When HgZnF4 (space group I41/a) is calculated with HSE06, the calculated bandgap is 4.05 eV.

We ran HSE06 on orthorhombic bismuth metasilicate (space group Cmc2_1, #36) and found that its calculated bandgap is 4.04 eV.

When hexagonal FrCaI3 (space group P6_3/mmc, #194) is calculated with HSE06, the calculated bandgap is 4.56 eV.

When InP (P63mc) is measured, the band gap is 1.42 eV (nanostructure, 300 K, photoluminescence). We ran GW (G₀W₀@r2SCAN) on wurtzite indium monophosphide (space group P6_3mc, #186) (start: r²SCAN) and found that its calculated bandgap is 1.46 eV.

We ran HSE06 on LiPF6 (space group P-31c) and found that its calculated bandgap is 10.72 eV.

We ran r2SCAN+U+rVV10 on monoclinic Cr(OH)F2·H2O (space group P2_1, #4) and found that its calculated bandgap is 3.15 eV.

When monoclinic K2Li3AuO4 (space group C2/m, #12) is calculated with HSE06, the calculated bandgap is 3.95 eV.

When GdNiSi (space group P-6m2) is calculated with r²SCAN, the calculated bandgap is 0.00 eV.

When hexagonal Be3VN3 (space group P-6m2, #187) is calculated with PBE, the calculated bandgap is 0.90 eV.

We ran r2SCAN+U on monoclinic Ba4Co2Sc2O11 (space group Cm, #8) and found that its calculated bandgap is 1.67 eV.

We ran r²SCAN on orthorhombic NpMoB4 (space group Cmmm, #65) and found that its calculated bandgap is 0.00 eV.

When tetragonal MgH(BH4) (space group I-4, #82) is calculated with r²SCAN, the calculated bandgap is 5.95 eV.

When Na3LuSb2 (space group I-42d) is calculated with HSE06 with spin-orbit coupling, the calculated bandgap is 1.87 eV.

When Tl2InBSe6 (space group P1) is calculated with HSE06, the calculated bandgap is 1.94 eV.

When rhombohedral NaMgCd3P3 (space group R3m, #160) is calculated with HSE06, the calculated bandgap is 1.02 eV.

When monoclinic BaSrFe2O5 (space group C2, #5) is calculated with HSE06, the calculated bandgap is 4.24 eV.